delafossite ScCuO2 (No. 166), under 1.5 GPa | AM05 | cell volume per atom: 12.5 Å3/atom; vs experiment: ScCuO2 (R-3m) at ambient pressure: volume = 12.75 Å³/atom (diffraction)
nickeline (NiAs), -1% equibiaxial strain in (0001) | GGA-PBEsol | cell volume per atom: 13.8 Å3/atom; vs experiment: unstrained NiAs (P63/mmc): volume = 14.07 Å³/atom (diffraction)
Au2P3 (No. 12), +0.8% uniaxial deformation along [010] | vdW-DF-cx | cell volume per atom: 18.9 Å3/atom; vs experiment: unstrained Au2P3 (C2/m): volume = 18.77 Å³/atom (diffraction)
Ni6GaAl (No. 123), -1.5% equibiaxial strain in (001) | GGA-PBEsol | cell volume per atom: 10.8 Å3/atom